Calculated properties

Task: estimate the r2SCAN result for VCrCo2Si2 in No. 26.
Answer: rigidity modulus 126 GPa and Young's modulus of elasticity 305 GPa

Task: estimate the r2SCAN+rVV10 result for CaV2O6 in Cmce.
Answer: rigidity modulus 27 GPa and Young's modulus of elasticity 64 GPa

Task: estimate the r2SCAN+U result for La16Ti11ReO48 in R-3.
Answer: rigidity modulus 76 GPa and Young's modulus of elasticity 198 GPa

Task: estimate the r2SCAN result for NiCoSe4 in No. 29.
Answer: rigidity modulus 53 GPa and Young's modulus of elasticity 131 GPa

Q: What does r2SCAN give for Ni5Fe6TiO16 in P2/m?
A: The rigidity modulus is 71 GPa and the Young's modulus of elasticity is 191 GPa.

Task: estimate the r2SCAN result for Be2AlO2N in No. 156.
Answer: rigidity modulus 190 GPa and Young's modulus of elasticity 450 GPa

Task: estimate the r2SCAN+U result for post-spinel NaV2O4.
Answer: rigidity modulus 79 GPa and Young's modulus of elasticity 203 GPa

Task: estimate the PBEsol result for NiPd8B in No. 12.
Answer: rigidity modulus 52 GPa and Young's modulus of elasticity 144 GPa

Task: estimate the r2SCAN result for AlB2-type ScB2.
Answer: rigidity modulus 204.1 GPa and Young's modulus of elasticity 455 GPa
Experimentally, it has a Young's modulus of 480 GPa (experiment quoted from Levchenko et al.).

Q: What does r2SCAN give for BeAlBO4 in Pnma?
A: The rigidity modulus is 167 GPa and the Young's modulus of elasticity is 409 GPa.

Task: estimate the r2SCAN result for Ce2Co12P7 in No. 174.
Answer: rigidity modulus 105 GPa and Young's modulus of elasticity 268 GPa

Q: What does r2SCAN give for CaSn8 in R-3m?
A: The rigidity modulus is 25 GPa and the Young's modulus of elasticity is 63 GPa.